Calculated properties

## monoclinic HgPb$_{2}$SnS$_{4}$ (P2/m)
SevenNet-0 (machine-learned potential) results
volume: 25.1 Å³ per atom

## orthorhombic YSc$_{2}$Sb$_{3}$ (Immm)
PBE results
volume: 27.0 Å³ per atom

## tetragonal Ag$_{2}$NiSn (P4/nmm)
PET-OMat-S (machine-learned potential) results
volume: 17.1 Å³ per atom

## orthorhombic SnGeO$_{4}$ (Pmmm)
SevenNet-0+D3(BJ) (machine-learned potential) results
volume: 11.1 Å³ per atom

## monoclinic Zr$_{3}$NbMo$_{2}$N$_{6}$ (Cm)
optB88-vdW results
volume: 11.7 Å³ per atom

## CoNiSi4 (R-3m)
SevenNet-l3i5 (machine-learned potential) results
volume: 13.0 Å³ per atom

## monoclinic AgP$_{2}$VSe$_{6}$ (C2)
PBE+D3(BJ) results
volume: 22.5 Å³ per atom
lab value: volume 23.35 Å³/atom (diffraction)

## hcp Ru (P63/mmc)
PBE results
volume: 13.8 Å³ per atom
lab value: volume 13.57 Å³/atom (diffraction)

## monoclinic NaP$_{2}$BiSe$_{6}$ (P2$_{1}$)
PBE results
volume: 26.8 Å³ per atom

## ilmenite-type NiTiO$_{3}$
rigid-ion Morse (force field) results
volume: 10.4 Å³ per atom
lab value: volume 10.08 Å³/atom (diffraction)

## rhombohedral CdMnSSe (R3m)
PBEsol results
remark: not the ground state
volume: 19.4 Å³ per atom

## cubic RbNa (Pm$\bar{3}$m)
PBEsol+D3(BJ) results
volume: 53.6 Å³ per atom

## monoclinic Li$_{2}$CS$_{2}$O (Cc)
PBEsol results
volume: 14.8 Å³ per atom

## ScB2 (Cmmm)
MACE-MPA-0 (machine-learned potential) results
volume: 10.0 Å³ per atom
lab value: ScB2 (P6/mmm): volume 10.08 Å³/atom (diffraction)

## monoclinic VSn$_{4}$S$_{10}$ (C2/m)
PBE+D3(BJ) results
volume: 21.5 Å³ per atom

## monoclinic Bi$_{2}$ScSbS$_{3}$Te$_{3}$ (Cm)
PBE+D3(BJ) results
volume: 27.9 Å³ per atom